Calculated properties

Compound	Symmetry	Case	Theory	Remark	Result	measured
RbTbSe₂	R3̄m	-	vdW-DF2	-	energy of formation -1.84 eV per atom	-
MgBr2	P-3m1	-	revPBE+D3	-	volume 25.9 Å³ per atom	-
cubic CaZrO3	Pm-3m	-	SCAN	-	energy of formation -3.43 eV per atom	CaZrO3 (Pnma): formation enthalpy = -1776 kJ/mol (powder, 298.15 K, hydrofluoric acid solution calorimetry)
CeVO4	I41/amd	-	rev-vdW-DF2	-	lattice constant a 7.317 Å; lattice constant c 6.458 Å	a = 7.4, c = 6.497 Å (powder)
orthorhombic perovskite scandium aluminate	-	-	HSEsol	-	computed least direct gap 6.81 eV	-
Na₂In₂SiS₆	Cc	-	r2SCAN+D4	-	volume 24.8 Å³ per atom	volume = 24.43 Å³/atom (293 K, diffraction)
chromium gallium carbide (Cr₂GaC)	P6₃/mmc	-	HSE06	-	volume 12.5 Å³ per atom	-
NiTa2O6	P42/mnm	-	r2SCAN0	in its own antiferromagnetic order	net moment 0.00 μB per atom	-
UB4	P4/mbm	-	BEEF-vdW	-	lattice constant a 7.058 Å; lattice constant c 3.982 Å	a = 7.075, c = 3.979 Å (UB4 type, X-ray diffraction)
cubic GaV₄S₈	-	-	PBEsol	-	spin moment of V 0.11 μB	GaV4S8 (rhombohedral lacunar spinel, R3m): ordered moment = 0.22 μB (for V, 1.5 K, powder neutron diffraction)
cubic perovskite barium titanate	-	-	revPBE+D3	-	elastic constant C33 297 GPa; elastic constant C44 123 GPa; elastic constant C66 123 GPa	C44 = 119 GPa (cubic)
zircon-type dysprosium vanadate	-	-	revTPSS	4f levels left out	computed least direct gap 3.04 eV	band gap = 3.65 eV (powder, diffuse reflectance)
rutile-type nickel fluoride	-	-	optB86b-vdW	-	energy of formation -1.78 eV per atom	formation enthalpy = -159.5 kcal/mol (rutile)
orthorhombic lithium thiogallate	-	-	vdW-DF3-opt2	-	energy of formation -1.08 eV per atom	-
K₃Cr₂P₃S₁₂	P2₁/c	r2SCAN+rVV10 optimized structure	r2SCAN0	-	computed band gap 4.05 eV	-
alpha-germanium selenide	-	-	PBE0	-	static permittivity 17.5	-
NiO	Fm-3m	-	PBEsol	in its own antiferromagnetic order	net moment 0.00 μB per atom	-
UN	Fm-3m	-	revTPSS	-	energy of formation -1.34 eV per atom	formation enthalpy = -290 kJ/mol (298.15 K)
Mn5Si3-type Y₅Si₃	-	-	r²SCAN	-	energy of formation -0.78 eV per atom	-
fergusonite lanthanum niobate	C2/c	-	revPBE+D3	-	static permittivity 18.0	static permittivity = 20 (ceramic, microwave frequency)
AlO(OH)	Pmn21	-	rev-vdW-DF2	-	energy of formation -2.42 eV per atom	AlO(OH) (boehmite, Cmcm): formation enthalpy = -987.4 kJ/mol, or -2.558 eV/atom (298 K)
cubic lithium sulfide	-	-	HSE06+D3	-	volume 14.1 Å³ per atom	volume = 15.62 Å³/atom (diffraction)
tetrapotassium hexaniobate (K₄Nb₆O₁₇)	Pna2₁	based on the r2SCAN crystal structure	HSE06	-	computed band gap 4.32 eV	band gap = 3.3 eV
uranium diarsenide (UAs₂)	P4/nmm	-	BLYP	-	spin moment of U 1.73 μB	ordered moment = 1.6 μB (tetragonal, for U, neutron diffraction)